DFT results

At the PBE+D3(BJ) level, a sheet of GeCrTe₃ in R3̄ (1 monolayer) shows an electron affinity of 4.59 eV.
According to MACE-MPA-0+D3(BJ) (machine-learned potential), ordered In₀.₇₅Ga₀.₂₅Se in Pm has a bulk modulus of 29 GPa.
According to DFT-r2SCAN, the chalcopyrite CuInS₂ (110) surface (9.7-Å-thick slab) has a surface energy of 0.52 J/m².
According to DFT-PBEsol, Zr₃Cu₃AuPb₂ in P6̄2m has a volume of 18.5 Å³ per atom.
According to DFT-r2SCAN, epsilon-FeSi in P213 has a calculated band gap of 0.32 eV. Measurements on it find a band gap of 0.06 eV (electrical transport).
At the r2SCAN+rVV10 level, a sheet of HfTaTe₄ in P2/m (4 monolayers) shows a density of states within about 0.2 eV of the Fermi level of 0.470 states/eV per atom.
At the DFT-PBE level, ordered SnS₁.₅Te₀.₂₅Se₀.₂₅ in R3m shows a volume of 26.1 Å³ per atom.
At the DFT-PBE level, a neutral V_Zn center (next to 4 Se) in ordered Cd₀.₂₅Zn₀.₇₅S₀.₅Se₀.₅ in P3m1 (32-atom supercell, referenced to the pure elements) shows a formation energy of 3.24 eV.
According to DFT-r2SCAN, a sheet of TiSn2S6 in C2/m (2 layers) has a calculated band gap of 0.82 eV.
At the DFT (LDA) level, Hf₂Nb₄B₅ in C2 (remark: doubtful: it includes the strain energy of another functional's geometry) shows a formation energy of -0.49 eV per atom.
At the PW91 level, a Ti_Nb center in CuNbO₃ in R3̄c (sublattice concentration 1/8) (remark: doubtful: it includes the strain energy of another functional's geometry) shows a substitution energy of -0.51 eV.
According to revPBE, a neutral V_Co center in CoAs₂ in P1̄ (supercell of 36 atoms, under cobalt-rich conditions) (remark: doubtful: it includes the strain energy of another functional's geometry) has a formation energy of 2.32 eV.
According to DFT-PBEsol, CaMg₃F₈ in Pm3̄m has a mean electronic relative permittivity of 2.225, a long-wavelength refractive index (mean over directions) of 1.492 and a birefringence (extraordinary less ordinary index) of 0.000.
At the rigid-ion Morse (force field) level, the (001) face of high-temperature clinoenstatite (MgSiO₃) in C2/c (7.4-Å-thick slab) shows a surface energy of 1.62 J/m².
At the DFT-PBE level, a neutral Pd vacancy in LaPd2Ge2 in I4/mmm (25-atom cell, from the pure elements) shows a formation energy of 1.42 eV.
At the DFT-PBE level, the (100) surface of CoNiGeSi in P21 (4.6 Å film) shows a surface energy of 0.94 J/m².
According to PBE+D3(BJ), the alpha-quartz GeO₂ (0001) surface in P3₂21 (7.6-Å-thick slab) (remark: doubtful: it includes the strain energy of another functional's geometry) has a surface energy of 1.04 J/m².
According to DFT (LDA), the baddeleyite-type NbNO (001) surface (5.1-Å-thick slab) has an electron affinity of 5.14 eV.
At the PBE+D3(BJ) level, a sheet of TaMoS2Te2 in Cm (1 layer) (remark: doubtful) shows a work function of 4.75 eV.
According to DFT-PBE, the B2 MgAu (110) surface (14.0-Å-thick slab) has a work function of 4.15 eV.
At the DFT-r2SCAN level, a (100) film of Al₃P₂As (≈8-Å-thick layer, film plane {110} in the underlying cubic frame) shows an electron affinity of 4.32 eV.
According to DFT-PBEsol, ordered Hf₀.₂₅Zr₀.₂₅Ti₀.₅O₂ in P2 has a volume of 12.7 Å³ per atom.
According to MACE-MPA-0 (machine-learned potential), ordered Mg₀.₃₇₅Cd₀.₁₂₅Zn₀.₅O in P3m1 has a volume of 12.8 Å³ per atom.
At the DFT-PBEsol level, a sheet of TaSnTe₄ in P2/m (1 monolayer) (remark: doubtful) shows a density of states within about 0.2 eV of the Fermi level of 0.318 states/eV per atom.